{"formula": "rhombohedral Sr2PtAl", "sg": "R3m", "case": "-1% [11-20] uniaxial strain", "xc": "BEEF-vdW", "mean atomic volume [A^3/atom]": 34.4}
{"formula": "hexagonal Ti2ZrC", "sg": "P6_3/mmc", "xc": "DFT-PBEsol", "bulk modulus B0 [GPa]": 129}
{"formula": "cubic FeAl", "sg": "Pm-3m", "xc": "OFR2", "magnetic moment [μB per atom]": 0.34}
{"formula": "orthorhombic K2Li2ZrSe4", "sg": "C222", "xc": "r2SCAN+D3(BJ)-ATM", "directionally averaged hole effective mass (harmonic mean) [m_0]": 0.934}
{"formula": "trigonal AlBNP", "sg": "P3m1", "case": "at 15 GPa", "xc": "DFT-r2SCAN", "dilatation ΔV/V [%]": -7.074}
{"formula": "rhombohedral Pt4Ge4TeS3", "sg": "R3", "xc": "PET-MAD-S 1.6 (machine-learned potential)", "S-wave velocity of the polycrystalline material [km s⁻¹]": 2.725, "θD from elastic constants [K]": 343.2}
{"formula": "tetragonal WPd4", "sg": "I4/m", "case": "in the unit cell of WNi4", "xc": "DFT-r2SCAN", "calculated VBM–CBM gap [eV]": 0.00}
{"formula": "rhombohedral Cs2RbMg3H9", "sg": "R-3m", "xc": "PET-OMAD-S+D3(BJ) (machine-learned potential)", "Hill-averaged shear modulus GH [GPa]": 21.22, "Young's modulus (Voigt–Reuss–Hill average) [GPa]": 50.75, "second-order elastic constant C11 [GPa]": 54.86, "second-order elastic constant C12 [GPa]": 18.02, "second-order elastic constant C13 [GPa]": 6.61, "second-order elastic constant C33 [GPa]": 78.88}
{"formula": "orthorhombic Sr2Zn4AlGaGe2", "sg": "Amm2", "xc": "OFR2", "mean atomic volume [A^3/atom]": 19.7}
{"formula": "Hg2Te2Se3S", "sg": "Cm", "case": "-1.5% biaxial strain in the (001) plane", "xc": "CAM-B3LYP+SOC", "calculated smallest direct gap [eV]": 3.422}
{"formula": "tetragonal CaGaAlTe4", "sg": "P4/nbm", "xc": "DD-r2SCANH+SOC", "calculated smallest direct gap [eV]": 1.611}
{"formula": "Cs2K2ZnP2", "sg": "R-3m", "case": "+1.5% biaxial strain in the (11-20) plane, other dimensions held", "xc": "DFT-r2SCAN", "ε(0)": 9.3}
{"formula": "orthorhombic NH4At", "sg": "Imm2", "case": "-2% isotropic strain within the (001) plane", "xc": "DFT-r2SCAN", "average ε∞": 3.122, "isotropically averaged refractive index n(λ → ∞)": 1.767}
{"formula": "orthorhombic SnSiO4", "sg": "Cmmm", "case": "-1.5% isotropic strain within the (001) plane", "xc": "rigid-ion Morse (force field)", "mean atomic volume [A^3/atom]": 9.9}
{"formula": "trigonal CaBeAsH", "sg": "P3m1", "case": "in the unit cell of SrBeAsH", "xc": "GLLB-SC", "calculated smallest direct gap [eV]": 3.727}
{"formula": "rhombohedral AuAgCl6", "sg": "R-3", "xc": "DFT-PBEsol", "remark": "doubtful", "CBM effective mass [m_0]": 0.54}
{"formula": "orthorhombic CuAl", "sg": "Amm2", "xc": "MGGAC", "electronic DOS in a window of about ±0.2 eV centered on the Fermi energy [states/eV per atom]": 0.254}
{"formula": "orthorhombic Si3CSn2", "sg": "Imm2", "case": "+0.75% isotropic strain within the (100) plane", "xc": "mBEEF", "electronic DOS in a window of about ±0.2 eV centered on the Fermi energy [states/eV per atom]": 0.116}
{"formula": "bcc In", "xc": "DFT-PBEsol", "mean atomic volume [A^3/atom]": 25.7, "expt.": "In (I4/mmm): volume = 25.49 Å³/atom (diffraction)"}
{"formula": "monoclinic YInSc2Ga2N6", "sg": "Cm", "xc": "DFT-PBEsol", "heat of formation [eV atom⁻¹]": -0.95}
{"formula": "PdV", "sg": "Pm-3m", "xc": "HSEsol", "mean atomic volume [A^3/atom]": 14.9}
{"formula": "monoclinic Si3Se4", "sg": "C2/m", "xc": "DFT-r2SCAN", "remark": "without LO-TO splitting", "highest-frequency Γ mode without LO–TO splitting [cm-1]": 393}
{"formula": "orthorhombic GaAl3AsSb3", "sg": "Amm2", "xc": "PET-OMAD-S (machine-learned potential)", "mean atomic volume [A^3/atom]": 27.5}
{"formula": "SrMg2Si2O7", "sg": "Imm2", "xc": "AK13", "calculated smallest direct gap [eV]": 6.353}
{"formula": "orthorhombic Hg2MgTe3", "sg": "Imm2", "xc": "DFT-PBEsol", "wavenumber of the lowest-lying optical phonon at the Brillouin zone centre (negative if imaginary) [cm-1]": 23.31, "κl,avg (300 K) [W/(m·K)]": 1.161, "κl,avg (300 K, no isotope scattering) [W/(m·K)]": 1.166}
{"formula": "AgCu2VSe4", "sg": "P-42m", "xc": "DFT-r2SCAN", "remark": "doubtful", "CBM effective mass [m_0]": 2.03}
{"formula": "monoclinic CaBi2SO3", "sg": "Cm", "xc": "DFT-PBEsol", "heat of formation [eV atom⁻¹]": -1.51}
{"formula": "orthorhombic CsRb2MgBr5", "sg": "Immm", "case": "-1.5% isotropic strain within the (100) plane", "xc": "PET-MAD-S 1.6+D3(BJ) (machine-learned potential)", "E_strained − E_unstrained [meV/atom]": 2.229, "mean in-plane stress σ∥ (positive = tensile) [GPa]": -0.672}
{"formula": "antifluorite Li2O", "xc": "BLYP", "ε(0)": 7.9, "expt.": "static permittivity = 6 (at 7-15 GHz, before irradiation, microwave cavity perturbation)"}
{"formula": "CrVO4-type GaPO4", "sg": "Cmcm", "xc": "r2SCAN+D3(BJ)", "ε(0)": 9.5, "expt.": "GaPO4 (P3121): static permittivity = 6.6 (along c, constant stress)"}
{"formula": "HgSbP", "sg": "R3m", "xc": "DFT-PBEsol", "second-order elastic constant C44 [GPa]": 4.90, "Poisson's ratio νH in the Hill approximation": 0.355, "isotropic aggregate VP [km s⁻¹]": 2.184, "S-wave velocity of the polycrystalline material [km s⁻¹]": 1.036, "θD from elastic constants [K]": 118.9}
{"formula": "monoclinic Zr2Ta2CN", "sg": "P2/m", "xc": "DFT-PBEsol", "remark": "without LO-TO splitting", "highest-frequency Γ mode without LO–TO splitting [cm-1]": 647}